Calculated properties

When O$_{3}$SbTl (#227) is calculated with r2SCAN+rVV10, the V/N is 15 Å³ per atom. In the lab, O3SbTl (P6322) shows a volume of 17.40 Å³/atom (diffraction).
When indium oxide iodide (#59) is calculated with HSE06+D3, the V/N is 23 Å³ per atom.
We ran DFT-r2SCAN on CoSiTh (#109) and found that its V/N is 19 Å³ per atom.
When Ge$_{2}$Mg$_{3}$Pt$_{3}$Sn (#119) is calculated with DFT-r2SCAN, the V/N is 19 Å³ per atom.
We ran DFT-r2SCAN on Ge$_{5}$Na$_{2}$Zn (#122) and found that its V/N is 21 Å³ per atom.
We ran r2SCAN+rVV10 on Na$_{2}$S$_{4}$SnZn (#121) and found that its V/N is 21 Å³ per atom.
We ran DFT-r2SCAN on Fe3ZnN (R-3m) and found that its V/N is 11 Å³ per atom.
When Ca3PbS4 (Cmmm) is calculated with DFT-HSE06, the V/N is 24 Å³ per atom.